Calculated properties

Task: estimate the r²SCAN result for CaSc2ZrO6 [R3] (at 5 GPa).
Answer: static εr 16.2

Task: estimate the DFT-LDA result for Ga3CuAs2Se2 [No. 115] (at 4.5 GPa) (remark: without LO-TO splitting).
Answer: highest Γ-point phonon frequency 298 cm-1

Q: What does PET-OMat-S (machine-learned potential) give for Nb2Co [I4/mcm]?
A: The mean atomic volume is 15.7 Å3/atom.

Task: estimate the PET-OMat-S (machine-learned potential) result for BaSrCuAs2 [Cmc21] (remark: doubtful: it relaxed to a cell whose proportions differ from the given one's by over 8%).
Answer: lowest ω_opt(Γ) (< 0 if imaginary) 43.85 cm-1

Task: estimate the r²SCAN result for HfSH2 [No. 160] (remark: without LO-TO splitting).
Answer: highest Γ-point phonon frequency 1469 cm-1

Q: What does HISS give for TiHf2NbC2 [Pm]?
A: The mean atomic volume is 14.9 Å3/atom.

Task: estimate the WC result for KRbTe [F-43m].
Answer: average electron effective mass 0.29 m₀

Task: estimate the GGA-PBEsol result for Mg3ZnS2SeTe [Pm].
Answer: mean clamped-ion dielectric constant 5.288 and orientationally averaged refractive index in the long-wavelength limit 2.300

Q: What does HSE give for Sn8Cu2AgIn [No. 139]?
A: The computed band gap is 0.00 eV.

Q: What does GGA-PBEsol give for CdHfO3 [R-3] (+2.4% biaxial strain in the (10-10) plane, other dimensions held)?
A: The lowest ω_opt(Γ) (< 0 if imaginary) is 89.32 cm-1.

Q: What does PET-OMAD-S (machine-learned potential) give for Cd2HgSTe2 [Cm]?
A: The lowest ω_opt(Γ) (< 0 if imaginary) is 22.74 cm-1, the average κL at 300 K is 1.174 W/m-K and the directionally averaged lattice thermal conductivity at 300 K without isotope scattering is 1.179 W/m-K.

Q: What does GGA-PBEsol give for Ca4PCl5 [C2/m] (remark: doubtful)?
A: The orientationally averaged effective hole mass (harmonic average) is 0.776 m₀.

Task: estimate the GGA-PBEsol result for GaB2Sb3 [No. 156].
Answer: D_calc 5.989 g/cc, average nearest-neighbor distance ⟨dNN⟩ 2.328 Å, cell length a 3.876 Å, lattice parameter c 9.733 Å and B-site bond length averaged over the 4 nearest neighbours 2.329 Å

Task: estimate the GGA-PBEsol result for VTa2C2 [No. 166].
Answer: enthalpy of formation -0.60 eV per atom

Task: estimate the GGA-PBEsol result for IrNbZr2 [No. 40].
Answer: enthalpy of formation -0.44 eV per atom

Q: What does GGA-PBEsol give for CuNb2Ti3 [No. 123]?
A: The mean atomic volume is 15.9 Å3/atom.

Q: What does GGA-PBEsol give for VCr3 [Immm]?
A: The mean atomic volume is 11.5 Å3/atom.

Task: estimate the HSE result for Bi4SnAl2Zn [No. 121].
Answer: mean atomic volume 33.4 Å3/atom

Task: estimate the r²SCAN result for Mg3BeSeS3 [No. 8] (remark: doubtful).
Answer: orientationally averaged effective hole mass (harmonic average) 0.801 m₀

Q: What does DFT-LDA give for AlScN2 [No. 160] (remark: doubtful)?
A: The orientationally averaged effective hole mass (harmonic average) is 3.778 m₀.

Task: estimate the r²SCAN+D3(BJ) result for rhombohedral Bi2Se3 (uniaxial strain ε = -4.5% along [0001]).
Answer: mean atomic volume 28.3 Å3/atom
Measurements on unstrained Bi2Se3 (R-3m) find a volume of 28.38 Å³/atom (diffraction).

Task: estimate the r²SCAN+D3(BJ) result for Pt3Se4TeS [No. 8].
Answer: Γ-point frequency of the computational cell's topmost phonon branch 289.1 cm-1 and energy of mixing ΔE_mix (reference states: Pt3Se4Te2 and Pt3Se4S2, both in space group C2/m) 7.607 meV/atom

Q: What does PET-MAD-S 1.6 (machine-learned potential) give for rhombohedral BiBaO3 ((11-20) biaxial strain, ε = +0.75%) (remark: doubtful: the cells may differ in a second way, such as a distortion that only some of them made, so their differences needn't come from the stated change)?
A: The lowest ω_opt(Γ) (< 0 if imaginary) is 56.96 cm-1.

Q: What does HISS+SOC give for LiCuPt2 [No. 47]?
A: The computed band gap is 0.00 eV.